crystal, space group, theory, ion-clamped dielectric constant from the HSE06 hybrid functional, experimental value
RbInO2, R-3m, "HSE06, on the structure from r2SCAN", 3.60, -
triclinic Lu3GaZr2F20, P1, "HSE06, on the structure from r2SCAN", 2.05, -
wolframite-type scandium orthoniobate, -, "HSE06, on the structure from r2SCAN+rVV10", 4.60, -
trigonal KLiSiF6, P312, "HSE06, on the structure from r2SCAN+rVV10", 1.77, -
α-TeO2, P41212, "HSE06, on the structure from r2SCAN", 4.72, "electronic permittivity = 5.38 (alpha, tetragonal paratellurite, single crystal, along c, 300 K, FT-IR reflectance)"
trigonal lithium hexafluorohafnate (Li2HfF6), P-31m, "HSE06, on the structure from r2SCAN", 2.16, -
Hg2Nb2O6Se, C2, "HSE06, on the structure from r2SCAN", 5.82, -
tetragonal CsClF, I4/mmm, "HSE06, on the structure from r2SCAN", 2.52, -
trigonal disodium sulfate (Na2SO4), P-3m1, "HSE06, on the structure from r2SCAN+rVV10", 2.22, -
K2NiF4-type dipotassium tetrafluorozincate, -, "HSE06, on the structure from r2SCAN", 2.03, -
rhombohedral Sr4SnO6, R-3c, "HSE06, on the structure from r2SCAN", 3.48, -
AgScS2, Fd-3m, "HSE06, on the structure from r2SCAN+rVV10", 7.26, -